First-principles data

## wurtzite InP (space group P63mc), -1.5% biaxial strain in the (10-10) plane
Vashishta (force field) results
average volume per atom: 25.4 Å³ per atom
experiment: unstrained InP (F-43m): volume 25.27 Å³/atom (diffraction)

## SnAs (space group C2/m)
r2SCAN+rVV10 results
average volume per atom: 27.9 Å³ per atom

## tetragonal GaRu3 (space group I4/mmm)
r2SCAN results
average volume per atom: 13.7 Å³ per atom

## tetragonal Hf2RhZr (space group P4/mmm)
r2SCAN-L results
average volume per atom: 19.9 Å³ per atom

## orthorhombic GeHfO8Si2 (space group Cmm2), 3 GPa
PET-OMAD-S (machine-learned potential) results
average volume per atom: 9.2 Å³ per atom

## triclinic Ag2GeHgSSe2Te (space group P1)
r2SCAN results
average volume per atom: 26.9 Å³ per atom

## monoclinic BaLaNbO6Sr (space group Cm)
MACE-MPA-0 (machine-learned potential) results
average volume per atom: 16.1 Å³ per atom

## ScAlN2 (space group P-4m2), -1% biaxial strain in the (001) plane
WC results
average volume per atom: 12.3 Å³ per atom

## monoclinic Al2B2Ga2P3Sb3 (space group C2)
PBEsol results
average volume per atom: 20.6 Å³ per atom

## BaMnGa2Ge (space group P4/mmm), -1.2% biaxial strain in the (100) plane
r2SCAN results
average volume per atom: 20.4 Å³ per atom

## triclinic GeLi2Se2Te2Zn (space group P1)
PBEsol results
average volume per atom: 25.9 Å³ per atom

## CaAl2C2 (space group P-3m1), at 2 GPa
LDA results
average volume per atom: 12.2 Å³ per atom